{"formula": "Ti2TaNbSi8", "sg": "C222", "xc": "PBEsol", "volume per atom [Å^3/atom]": 14}
{"formula": "Si3GeSn2", "sg": "I-4m2", "case": "(100) facet, H-terminated 6.2 Å slab", "xc": "LDA", "conduction band minimum below the vacuum level [eV]": 3.6}
{"formula": "GeSi2O6", "sg": "C2", "xc": "r²SCAN+D3(BJ)-ATM", "volume per atom [Å^3/atom]": 13}
{"formula": "gamma-cesium lead iodide", "sg": "Pnma", "xc": "PBE", "E_f [eV atom⁻¹]": -1.2, "experiment": "formation enthalpy = -538.9 kJ/mol (solution calorimetry in DMSO)"}
{"formula": "ordered Ge1.5Si1.5N4", "sg": "P-6", "case": "oxygen substituting for nitrogen (next to 3 Ge), 1-in-16 replacement", "xc": "LDA", "remark": "doubtful: it includes the strain energy of another functional's geometry", "ΔE_sub [eV]": 0.0}
{"formula": "CdZn3SeSTe2", "sg": "Cm", "xc": "PET-OMAD-S (machine-learned potential)", "incompressibility [GPa]": 54}
{"formula": "aluminum arsenide", "case": "(110) slab, slab thickness of about 14 Å", "xc": "HSE06", "theoretical electronic band gap [eV]": 1.5}
{"formula": "Bi3SbSeTe5", "sg": "Cm", "xc": "PBEsol", "E_f [eV atom⁻¹]": -0.2}